compound & symmetry & case & functional & result & lab value \\
\hline
Al3NiCoIrZr3 & #174 & +3.6% isotropic strain within the (0001) plane & DFT (r2SCAN) & lattice constant a 7.257 Å; lattice constant c 3.247 Å; density 7.450 g/cm³; mean distance to the nearest neighbour 2.581 Å; shortest distance from Zr to its first shell of neighbours 2.676 Å; longest distance from Zr to its first shell of neighbours 3.065 Å & - \\
C10H16N2O8Pd & P1 & at 1 GPa & rVV10 & lattice constant a 4.739 Å; lattice constant b 5.053 Å; lattice constant c 13.33 Å; density 2.186 g/cm³; mean distance to the nearest neighbour 1.148 Å; shortest distance from C to its first shell of neighbours 1.096 Å & C10H16N2O8Pd (P1): a = 4.886, b = 5.16, c = 13.365 Å (single crystal, 200 K, single-crystal X-ray diffraction, on the paper's own axes) \\
CoFe6 & #166 & at a pressure of 1.5 GPa & DFT (PBEsol) & lattice constant a 3.946 Å; lattice constant c 16.93 Å; density 8.596 g/cm³; mean distance to the nearest neighbour 2.412 Å; shortest distance from Co to its first shell of neighbours 2.413 Å; longest distance from Co to its first shell of neighbours 2.416 Å & - \\
Ga3Al2SbN3As3 & P31m & - & DFT (r2SCAN) & lattice constant a 6.115 Å; lattice constant c 6.453 Å; density 5.179 g/cm³; mean distance to the nearest neighbour 2.102 Å & - \\